First-principles data

manganese(II) oxide (MnO) (R$\bar{3}$m, #166), neutral O-site vacancy, 28-atom cell
functional: HSE06
computed largest gap near E$_{F}$: 2.440 eV
computed E$_{LUMO}$ − E$_{HOMO}$: 2.440 eV
net spin magnetization integrated over the cell: 0.000 Bohr magnetons
largest local magnetic moment (spin contribution): 4.522 Bohr magnetons
measured: undoped MnO (Fm-3m): band gap = 3.6 eV (298 K)

4H-SiC (P63mc)
functional: r2SCAN
computed largest gap near E$_{F}$: 2.603 eV
computed E$_{LUMO}$ − E$_{HOMO}$: 2.603 eV
measured: band gap = 3.26 eV (4H polytype)